Simulation summary

According to PBEsol+D3, the (010) surface of Cd2Zn3Se2Te3 [Cm] (8.6 Å film) has an EA of 3.63 eV.

At the r²SCAN level, a barium-for-calcium substitution in hexagonal CaIn2Pd4Y [P-6m2] (1 out of 4) shows a cell parameter a of 4.593 Å, a cell parameter along the c axis of 9.216 Å, an average distance from the impurity site to the 8 nearest atoms of 3.184 Å and a volumetric strain based on volume per atom of 2.933 %.

At the MACE-MPA-0 (machine-learned potential) level, the (11-20) surface of CuInO3 [R3m] (8.5 Å film) (remark: doubtful: the cells may differ in a second way, such as a distortion that only some of them made, so their differences needn't come from the stated change) shows a surface formation energy of 0.71 J m-2.

According to HSE, Au substituting for Pb (next to 4 S and 2 Se) in Pb2SSe [P4mm] (12.5% Au) has a calculated widest band gap in the vicinity of the Fermi level of 0.652 eV and a calculated gap between the highest occupied and lowest unoccupied levels of 0.000 eV. When undoped PbS0.5Se0.5 (alloy, Fm-3m) is measured, the band gap is 0.33 eV (300 K).